Calculated properties

We ran r²SCANh on CdZn3Se3Te (Cm) and found that its cell volume per atom is 25.6 Å^3/atom.

When SrCuO6I (P312) (+1.5% uniaxial strain along [1-100]) is calculated with r²SCAN+D4, the cell volume per atom is 13.6 Å^3/atom.

We ran LDA on ordered HgSe$_{0.5}$Te$_{0.5}$ (I$\bar{4}$2d) and found that its cell volume per atom is 30.9 Å^3/atom.

We ran PET-MAD-S 1.6+D3(BJ) (machine-learned potential) on BaC$_{2}$ (C2/m) and found that its cell volume per atom is 23.2 Å^3/atom.

We ran r2SCAN on SiCN$_{2}$ (Pmn2$_{1}$) and found that its cell volume per atom is 8.9 Å^3/atom.

When ordered MgSe$_{0.25}$Te$_{0.75}$ (R3m) is calculated with r2SCAN, the cell volume per atom is 31.8 Å^3/atom.

When Cd$_{3}$SeTe$_{2}$ (Pmm2) is calculated with r2SCAN, the cell volume per atom is 33.0 Å^3/atom.

When ZrSnSi$_{2}$O$_{7}$ (C2) is calculated with MACE-MPA-0 (machine-learned potential), the cell volume per atom is 13.3 Å^3/atom.

When ZrSi2 (Cmcm) (-3% biaxial strain in the (001) plane) is calculated with HSE06, the cell volume per atom is 15.8 Å^3/atom. As measured, unstrained ZrSi2 (Cmcm) has a volume of 16.79 Å³/atom (diffraction).

When ordered Ga$_{2.5}$In$_{1.5}$N$_{3}$As (P3m1) is calculated with HSE06, the cell volume per atom is 15.5 Å^3/atom.

We ran PBEsol on NbCu3 (P4/mmm) and found that its cell volume per atom is 12.9 Å^3/atom.

We ran rVV10 on AlClBr$_{2}$ (P1) (remark: doubtful: it relaxed to a cell whose proportions differ from the given one's by over 8%) and found that its cell volume per atom is 26.0 Å^3/atom.